Calculated properties

| Formula | Space group | Case | Method | Remark | Result | experiment |
|---|---|---|---|---|---|---|
| CuInSn | #186 | - | DFT (LDA) | - | DOS within ~0.2 eV of EF 0.414 states/eV per atom | - |
| MgAu3B | #221 | - | DFT-PBEsol | - | DOS within ~0.2 eV of EF 0.301 states/eV per atom; single-crystal elastic constant C11 239.2 GPa; single-crystal elastic constant C12 78.10 GPa; single-crystal elastic constant C44 -4.38 GPa; ħω_p (directional average) 6.119 eV; ρ0λ averaged over transport directions 12.28 10⁻¹⁶ Ω m² | - |
| FrInO2 | #122 | [100] axis strained by +2%, remaining dimensions unchanged | DFT (r2SCAN) | - | calculated minimum vertical band gap 2.158 eV | - |
| In2Al2P3As | #160 | in the In2Ga2P3As lattice | DFT (r2SCAN) | without LO-TO splitting | top zone-centre optical mode 441 cm-1 | - |
| gittinsite (CaZrSi2O7) | - | - | DFT (r2SCAN) | - | cell length a 6.855 Å; length of lattice vector b 8.678 Å; unit cell dimension c 4.690 Å; density 3.638 g/cc; mean nearest-neighbor separation 1.725 Å; lattice parameter β (conventional cell) 101.5 deg | a = 6.852 Å (single crystal, single-crystal X-ray diffraction, on the paper's own axes), density 3.624 g/cm³ (gittinsite, calculated from cell, X-ray) |
| NaAgNb6O16 | C2 | - | DFT-PBEsol | - | Hill shear modulus 48.31 GPa; Hill-averaged Young's modulus 127.2 GPa; ω_max(Γ) of the simulation cell 877.0 cm-1; mixing energy relative to AgNb3O8 and NaNb3O8 in the C2/c structure 0.536 meV atom⁻¹; Poisson's ratio (Hill) 0.317; vL (polycrystal) 5.816 km/s | - |
| RhCuAl4 | #166 | - | DFT-PBEsol | - | ρλ perpendicular to the c-axis 8.963 10⁻¹⁶ Ω m²; ρλ along the c-axis 12.50 10⁻¹⁶ Ω m²; Poisson's ratio (Hill) 0.323; vL (polycrystal) 6.103 km/s; transverse elastic wave velocity in the polycrystal 3.120 km/s; elastic-constant Debye temperature TD 412.1 K | - |
| GaSe | P63/mmc | on the lattice of GaS | HSE06+D3(BJ) | - | calculated energy band gap 1.49 eV | unstrained GaSe (P63/mmc): band gap 2.01 eV (295 K, photoluminescence peak) |
| LaTiBiO6 | #149 | in the LaZrBiO6 lattice | TASK | - | calculated energy band gap 2.36 eV | - |
| InGaBAlP4 | Pm | -3.6% uniaxial strain along [001] | RS-DDH | - | calculated minimum vertical band gap 1.163 eV | - |
| SnHg4Se5 | #82 | - | DFT (r2SCAN) | - | lowest optical-branch frequency at the BZ center (negative for an imaginary mode) 13.11 cm-1 | - |
| CaPb2SnTe4 | P2/m | +2.4% uniaxial strain along [001], other dimensions held | PET-OMat-S (machine-learned potential) | - | lowest optical-branch frequency at the BZ center (negative for an imaginary mode) -35.38 cm-1 | - |
| Cs2CdSeS | Ima2 | - | hybrid DFT (HSE06) | - | atomic volume 37.4 Å3/atom | - |
| Cs2VOF5 | #107 | - | MACE-MPA-0 (machine-learned potential) | without LO-TO splitting | top zone-centre optical mode 906 cm-1 | - |
| Cd2Si2P3As | #5 | - | DFT (r2SCAN) | - | mean Cd-site bond distance (CN = 4) 2.590 Å | - |
| MgZn5S6 | #156 | - | optB86b-vdW | - | atomic volume 20.2 Å3/atom | - |
| ZnHgSe2 | Cm | +2% uniaxial strain along [001] | SOGGA11 | - | calculated minimum vertical band gap 0.742 eV | - |
| ZrIrRhIn | #119 | - | DFT-PBEsol | - | ρ0λ averaged over transport directions 16.21 10⁻¹⁶ Ω m²; ρλ perpendicular to the c-axis 89.38 10⁻¹⁶ Ω m²; ρλ along the c-axis 6.146 10⁻¹⁶ Ω m²; Poisson's ratio (Hill) 0.311; vL (polycrystal) 5.045 km/s; transverse elastic wave velocity in the polycrystal 2.641 km/s | - |
| Hf2WB2 | #127 | - | PBEsol+SOC | - | calculated energy band gap 0.00 eV | - |
| WTa2VC3 | #160 | - | DFT (LDA) | doubtful: it includes the strain energy of another functional's geometry | formation energy from the elements -0.44 eV atom⁻¹ | - |
| BiNbO4 | Pbcn | - | DFT-PBEsol | - | electron effective mass 1.20 m_0 | - |
| Fe3CoSn8 | P422 | - | hybrid DFT (HSE06) | doubtful: the cell isn't fully relaxed | calculated energy band gap 0.00 eV | - |
| GaB2P3 | #156 | +0.8% (0001) biaxial strain | DFT-PBEsol | without LO-TO splitting | top zone-centre optical mode 751 cm-1 | - |
| Mg2Ta2IBr7 | #8 | - | DFT (LDA) | - | DOS within ~0.4 eV of EF 0.405 states/eV per atom | - |